DFT results

Q: What does r2SCAN give for fcc titanium?
A: The volume per atom is 17.5 Å^3/atom.
Experiment gives Ti (P63/mmc) a volume of 17.66 Å³/atom (diffraction).

Q: What does r2SCAN give for Al3 Hf2 Li1 in R3̄m?
A: The volume per atom is 17.1 Å^3/atom.

Q: What does r2SCAN give for In2 Mg1 N2 in R3̄m?
A: The volume per atom is 14.5 Å^3/atom.

Q: What does r2SCAN give for As1 Na1 Sr1 in P6̄2m?
A: The volume per atom is 26.9 Å^3/atom.
Measurements on it find a volume of 27.04 Å³/atom (diffraction).